compound	space group	case	method	result	experimental value
Tl2SeBr6	I4/m	-	DFT-PBEsol	bulk modulus 19 GPa	-
PtPd3	I4/mmm	with the lattice vectors of Rh3Pt	hybrid DFT (HSE06)	calculated band gap 0.00 eV	-
CdAg2GeTeSe3	Cm	-	MS0	energy of mixing from Ag2CdGeTe4 and Ag2CdGeSe4 in the I-42m structure 6.777 meV/atom	-
FeMo2	P-3m1	at p = 2.5 GPa	PBEsol+DMFT	calculated band gap 0.00 eV	-
PbCdSr2Te4	P2/m	-	hybrid DFT (HSE06)	calculated smallest direct gap 1.846 eV	-
L10 PtV	-	biaxially strained by +1.5% in the (100) plane	DFT (LDA)	lowest optical phonon at the zone centre (negative if imaginary) 163.0 cm⁻¹	-
SnRh2Mn	I4/mmm	-	PBEsol+DMFT	largest lasting moment of a d shell in the paramagnet 3.939 μB; largest instantaneous moment of a d shell 4.040 μB	-
RhNaRb2F6	Fm-3m	-	hybrid DFT (HSE06)	volume 15.6 Å³/atom	volume 15.31 Å³/atom (diffraction)